Within GGA-PBEsol, MgHfN2 (P3m1) (-0.5% biaxial strain in the (11-20) plane) is found to have a computed minimum vertical band gap of 3.159 eV. Within DD-r2SCANH, COS (R3m) (at 4.5 GPa) is found to have a computed minimum vertical band gap of 7.230 eV. P8Se11S (P1) was studied in HSE06+D3(BJ), where its computed minimum vertical band gap equals 2.719 eV. Within GGA-PBEsol, Na2SnCl6 (Fm-3m) is found to have a computed minimum vertical band gap of 2.224 eV. Within HSE, Ge4Sb2S7 (R-3m) (-2% uniaxial strain along [1-100]) is found to have a computed minimum vertical band gap of 0.524 eV. Within GFN1-xTB (tight binding), SnSi4Ge5 (Imm2) (+2.25% shear strain between [100] and [001]) (remark: doubtful: the gap is so narrow that the bands may be crossed or inverted) is found to have a computed minimum vertical band gap of 0.283 eV. NaLaTi2O6 (P4/mmm) (at 10 GPa) was studied in B3LYP, where its computed minimum vertical band gap equals 4.022 eV. SnSTe (F-43m) was studied in HSE (remark: doubtful), where its computed minimum vertical band gap equals 0.483 eV. Measurements on FeSi (P213) find a smallest direct gap of 0.07 eV (cubic FeSi (B20), single crystal, 7 K, spectroscopic ellipsometry). Within N12, B20 FeSi is found to have a computed minimum vertical band gap of 0.206 eV. SnTeS4 (P-1) (+1% biaxial strain in the (100) plane) was studied in GW (G₀W₀@r2SCAN), where its computed minimum vertical band gap equals 1.568 eV. Within HSE06@PBE, SnGeSe2 (Pm) (-0.75% uniaxial strain along [010]) is found to have a computed minimum vertical band gap of 1.339 eV. SrCaPd2O6 (Amm2) (-1.6% uniaxial strain along [010]) was studied in HSE, where its computed minimum vertical band gap equals 2.198 eV.